Simulation summary

| compound | space group | system | theory | remark | result | experiment |
|---|---|---|---|---|---|---|
| orthorhombic Cu2MnZrO4 | Amm2 | - | PBEsol+DMFT | - | calculated electronic band gap 0.85 eV | - |
| rhombohedral TaNbCN | R3m | - | RPA@r²SCAN | - | ΔEf -0.90 eV per atom | - |
| Cd2MnS3 | P63mc | - | r²SCAN | not the ground state | volume per atom 24.3 Å³ per atom | - |
| Sc2Ir3Ga | R-3m | - | GGA-PBEsol | - | B0 200 GPa | - |
| tetragonal Fr2KScBr2Cl4 | I4/mmm | - | r²SCAN+SOC | doubtful | electron band mass 2.64 m₀ | - |
| NaHSe | R-3m | - | SCAN | - | calculated electronic band gap 3.12 eV | - |
| monoclinic Cd2Zn2Se3Te | C2 | - | PBE0 | - | calculated electronic band gap 2.33 eV | - |
| orthorhombic CsVTe3 | C2221 | - | r²SCAN | - | mean density of states in a window of roughly ±0.2 eV centred on EF 0.269 states/eV per atom | - |
| cubic perovskite CaSnO3 | Pm-3m | - | r²SCAN | - | volumetric mass density 5.300 g cm⁻³; mean nearest-neighbor separation 2.175 Å; a 4.016 Å; Sn-site bond length averaged over the 6 nearest neighbours 2.008 Å | a = 3.8 Å (diffraction); CaSnO3 (perovskite type, Pnma): density = 5.572 g/cm³ (X-ray cell volume) |
| TaNi | P4/nmm | +1.5% biaxial strain in the (001) plane | HSE | without LO-TO splitting | highest phonon wavenumber at q = 0 (without LO–TO splitting) 227 cm^-1 | - |
| orthorhombic YAgTe2 | Pmm2 | - | r²SCAN | - | ΔEf -1.00 eV per atom | - |
| orthorhombic TaNb3Ni2 | Amm2 | - | GGA-PBEsol | - | lowest zone-center optical phonon frequency (negative if imaginary) 114.5 cm^-1 | - |
| orthorhombic BaScLiSSe2 | Cmcm | biaxially strained by -1% in the (100) plane | evGW0@r²SCAN | - | calculated minimum direct band gap 3.104 eV | - |
| monoclinic Hf3ZrSe6Te2 | P2/m | - | r²SCAN | - | mean density of states in a window of roughly ±0.4 eV centred on EF 0.145 states/eV per atom | - |
| rhombohedral CoZnSn2O6 | R3 | - | SevenNet-l3i5 (machine-learned potential) | - | B0 137 GPa | - |
| rhombohedral SnSiGe2 | R3m | under an applied pressure of 0.5 GPa | r²SCAN | - | volume per atom 24.7 Å³ per atom | - |
| zinc-blende magnesium selenide | F-43m | under an applied pressure of 0.5 GPa | PET-OMAD-S (machine-learned potential) | - | B0 47 GPa | MgSe (Fm-3m): bulk modulus = 62.8 GPa (powder, energy-dispersive X-ray diffraction under pressure) |
| tetragonal In3GaSb4 | P-4m2 | - | r²SCAN | - | calculated electronic band gap 0.00 eV | - |
| PbTi2O5 | Pmmn | on the lattice of CaTi2O5 | WC | - | calculated minimum direct band gap 2.043 eV | - |
| tetragonal Hf3FeRh2 | P4/mmm | - | OFR2 | - | volume per atom 16.3 Å³ per atom | - |
| orthorhombic Rb3TaS2Se2 | Fmm2 | - | EV93 | - | electron band mass 1.15 m₀ | - |
| rhombohedral ScZnAlO4 | R3m | - | r²SCAN | - | calculated electronic band gap 3.81 eV | - |
| tetragonal Zn2SSe | P-4m2 | - | WC | - | calculated minimum direct band gap 1.529 eV | - |
| monoclinic Sn7Se2Te5 | C2/m | - | AM05 | doubtful: it includes the strain energy of another functional's geometry | ΔEf -0.33 eV per atom | - |